Simulation summary

Calculations on Al substituting for Hg in HgAs2 (P-3m1) (16.7% Al) with DFT (PBEsol) yield a calculated energy of the lowest unoccupied state relative to the highest occupied state of 0.000 eV.

Calculations on Sc5C (R-3m) with DFT (PBEsol) yield an elastic modulus C33 of 122.0 GPa, an elastic modulus C44 of 19.29 GPa, a Voigt-Reuss-Hill Poisson ratio ν_VRH of 0.291, an aggregate compressional wave velocity VP of 5.856 km/s, a speed of sound (shear waves, polycrystal) of 3.179 km/s and a θD^el of 384.8 K.

With HSE06+D3, we obtain for a freestanding sheet of CBiO3 (#166) (2 layers) a calculated bandgap energy of 3.07 eV.

With hybrid DFT (HSE06), we obtain for an As atom occupying an O lattice site (site 5 of 5) in BaIrO3 (#15) (1 in 18) an average DOS within approximately ±0.4 eV of the Fermi level of 0.376 states/eV per atom.

Calculations on Tl2Pb2Se3 (#12) with hybrid DFT (HSE06) yield a volume of 32.6 Å3/atom.

Calculations on the (010) surface of CaWO4 (P2/c) (17.3 Å film) with DFT (r2SCAN) yield a specific surface energy of 0.40 J/m².

With hybrid DFT (HSE06), we obtain for Ag2Al (#129) (remark: doubtful) an average DOS within approximately ±0.4 eV of the Fermi level of 0.323 states/eV per atom.

With r2SCAN+SOC, we obtain for a Ga atom occupying a Zn lattice site in BaSr4Zn (#123) (1 in 4) (remark: doubtful: it includes the strain energy of another functional's geometry) a ΔE_sub of -0.56 eV.

Calculations on a neutral Mn-on-Ca antisite in Ca2MnWN4 (Pmn21) (32-atom cell, from the pure elements) with DFT (PBEsol) yield a formation energy of 2.80 eV.

Calculations on ordered WS1.4Se0.6 (#8) with rVV10 yield a formation energy of -0.77 eV atom⁻¹.

Calculations on ordered Mg0.5Cd0.5Te(110) (#26) (11.9 Å film) with hybrid DFT (HSE06) yield an average distance from each atom to its closest neighbor of 2.758 Å, a height difference between the highest and lowest nuclei in the film of 9.829 Å and a shortest interatomic distance d_min of 2.674 Å.

Calculations on the (100) surface of Sc5SnBi4 (I4/m) (9.4 Å film) with DFT (r2SCAN) yield an average distance from each atom to its closest neighbor of 2.911 Å, a height difference between the highest and lowest nuclei in the film of 8.900 Å and a shortest interatomic distance d_min of 2.833 Å.

With DFT (PBEsol), we obtain for MgPbSnSe3(11-20) (#156) (6.2 Å film) an EA of 4.17 eV.

Calculations on 4H-SiC with DFT-LDA yield a calculated bandgap energy of 2.18 eV. As measured, it has a band gap of 3.26 eV (4H, indirect).

Calculations on a neutral Cu-on-Y antisite in Mg3Y3CuSi2 (#189) (27-atom cell) with OFR2 yield an average DOS within approximately ±0.4 eV of the Fermi level of 0.353 states/eV per atom.

With DFT (PBEsol), we obtain for a freestanding sheet of ordered GeSb2S0.5Te3.5 (#6) (1 layer) a calculated direct band gap of 0.636 eV.

Calculations on spinel ZnAl2Se4 with GAM yield a volume of 22.5 Å3/atom. As measured, ZnAl2Se4 (I-4) has a volume of 23.58 Å³/atom (diffraction).

With r2SCAN+SOC, we obtain for ordered Cd0.2Hg0.4Zn0.4Te (#160) (remark: doubtful: it includes the strain energy of another functional's geometry) a formation energy of -0.40 eV atom⁻¹.

Calculations on a neutral Al-on-Sb antisite (site 7 of 8) in ordered In0.375Ga0.5Al0.125Sb (#8) (48-atom cell, from the pure elements) with BEEF-vdW (remark: doubtful: it includes the strain energy of another functional's geometry) yield a formation energy of 1.44 eV.

With hybrid DFT (HSE06), we obtain for CaMgAu2(11-20) (#166) (4.7 Å film) a work function of 2.97 eV.

With TASK, we obtain for a Zn atom occupying a Cu lattice site in RhCuSe4 (#10) (1 in 4) an average DOS within approximately ±0.4 eV of the Fermi level of 0.253 states/eV per atom.

With DFT (r2SCAN), we obtain for a Fe atom occupying a Mn lattice site in Mg3MnO4 (#65) (1 in 8) a net μ_spin per cell of 1 Bohr magnetons and a largest single-site spin moment (m_max) of 4.342 Bohr magnetons.

With DFT (r2SCAN), we obtain for Ru4FeGa5(110) (#123) (8.4 Å film) an average DOS within approximately ±0.2 eV of the Fermi level of 0.750 states/eV per atom, a spin polarization near EF of -29.82 % and a largest single-site spin moment (m_max) of 2.763 Bohr magnetons.

Calculations on ordered PtS0.75SeTe0.25 (#1) with r2SCAN+D3(BJ) yield a lattice constant a of 3.694 Å, a cell parameter along the b axis of 6.393 Å and a lattice constant c of 11.19 Å.

Calculations on Zn4CuNiSe8 (#216) with DFT (r2SCAN) yield an average DOS within approximately ±0.4 eV of the Fermi level of 0.754 states/eV per atom.

Calculations on Fe substituting for Co in Nb2CoNi3 (P63/mmc) (1 in 6) with DFT (PBEsol) yield an average DOS within approximately ±0.4 eV of the Fermi level of 1.382 states/eV per atom, a spin polarization near EF of -0.42 % and a largest single-site spin moment (m_max) of 1.694 Bohr magnetons.

Calculations on a neutral In-on-Mg antisite in Mg3Rh3In (#166) (28-atom cell) with DFT (r2SCAN) yield an average DOS within approximately ±0.4 eV of the Fermi level of 0.262 states/eV per atom.

With r2SCAN+D3(BJ)-ATM, we obtain for Sr3In4Al2 (#12) a formation energy of -0.47 eV atom⁻¹.

With DFT (r2SCAN), we obtain for a neutral Au-on-In antisite in PdAu3Cu2In3 (#189) (27-atom cell) an average nearest-neighbor outward relaxation at the defect site of -0.016 Å and a greatest distance moved by any host atom of 0.128 Å.

With DFT (PBEsol), we obtain for Mg2Ag2BiSb (#74) a volume of 22.4 Å3/atom.

With rev-vdW-DF2, we obtain for the (100) surface of Co3Ni (Pmmn) (7.9 Å film) (remark: doubtful: it includes the strain energy of another functional's geometry) a specific surface energy of 2.51 J/m².

With HSE03, we obtain for CaBi2O4(001) (#12) (12.2 Å film) an EA of 3.12 eV.